DFT results

PBEsol predicts that Hg5Zn2Te7 [I-4m2] has an elastic tensor component C44 of 22.75 GPa, a Poisson's ratio ν_H in the Hill approximation of 0.338, a polycrystalline longitudinal sound velocity of 2.971 km s⁻¹, an aggregate shear-wave velocity V_S of 1.469 km s⁻¹ and a θ_D^el of 153.8 K.
HSE06 predicts that MgAg2SnS4 [P-42m] ((001)-plane biaxial strain: -1%) has a unit-cell edge length a of 5.606 Å, a unit cell dimension c of 6.085 Å, a calculated density of 4.229 g cm⁻³, a mean nearest-neighbour distance of 2.455 Å, a d_min(S–first shell) of 2.410 Å and a first-shell S bond distance (max.) of 2.567 Å.
r2SCAN+rVV10 gives K4SnGeSe2Te2 [Pm] a m_h* (harmonic average over directions) of 0.409 mₑ and a mixing energy relative to K2SnSeTe and K2GeSeTe in the P21/m structure of -1.566 meV per atom.
r2SCAN gives CoNi3 [I4/mmm] a ΔH_f of 0.00 eV/atom.
PBEsol gives BaAl [Pm-3m] (constrained to the BaMg lattice) a density of states N(E) averaged over approximately E_F ± 0.2 eV of 0.933 states/eV per atom and a mean magnitude of the group velocity on the Fermi surface of 4.466 10⁵ m/s.
EAM (force field) gives CuAl2-type Ta2Ni ((001)-plane biaxial strain: +1.5%) a strain energy per atom of 5.809 meV per atom and an average in-plane stress (σ_xx + σ_yy)/2 (tensile > 0) of 4.078 GPa.
r2SCAN+rVV10 gives Sn3SSe5 [R3] (+3.6% [1-100]/[11-20] shear strain) a calculated direct band gap of 0.999 eV. In experiments on unstrained Sn3SSe5 (alloy, P-3m1), the optical gap is 1.41 eV (300 K, piezoreflectance).
PBEsol gives Cs2Sr2PAs [P4mm] (remark: without LO-TO splitting) a highest phonon wavenumber at q = 0 (without LO–TO splitting) of 190 cm-1.
PBEsol predicts that BeZnTeSe [P1] (remark: doubtful: it relaxed to a cell whose proportions differ from the given one's by over 8%) has a static relative permittivity of 9.9.
HSE06 predicts that Cu3TaSSe3 [R3m] has a calculated E_gap of 2.51 eV.
SCAN gives Zn6S2Te3Se [P1] a calculated E_gap of 1.59 eV.
r2SCAN+rVV10 gives SnPb3Te4 [Pm-3m] a V/N of 33.6 A^3/atom.
PBEsol gives AuAg4 [I4/m] a V/N of 16.7 A^3/atom.
r2SCAN+SOC gives MgAu2SnSSe3 [Cm] a ΔH_f of -0.44 eV/atom.
r2SCAN predicts that pyrochlore Lu2Ti2O7 [Fd-3m] (+1% uniaxial strain along [001], other dimensions held) has a mean nearest-neighbour distance of 2.013 Å, a d_min(Ti–first shell) of 1.952 Å and a first-shell Ti bond distance (max.) of 1.956 Å.
LDA gives CrMn2Ga [Fm-3m] (biaxially strained by +2.4% in the (001) plane, cell otherwise fixed) a density of states N(E) averaged over approximately E_F ± 0.2 eV of 1.116 states/eV per atom, a mean magnitude of the group velocity on the Fermi surface of 2.315 10⁵ m/s, a spin polarisation of the electronic states near the Fermi level of -41.46 % and a maximum local spin moment of 3.130 μ_B.